Simulation summary

Formula; Space group; System; Method; Cell volume per atom [Å³/atom]; measured
In2SnF4; I4/mmm; -; r²SCAN+rVV10; 18.0; -
ZrAuCl6; P-1; -; r²SCAN+D3(BJ); 25.1; -
NaCl-type cadmium sulfide; -; biaxially strained by +2% in the (001) plane; PET-OMat-S (machine-learned potential); 21.4; unstrained CdS (F-43m): volume 24.81 Å³/atom (diffraction)
NbAuAl; I4mm; -; MACE-MPA-0 (machine-learned potential); 16.4; -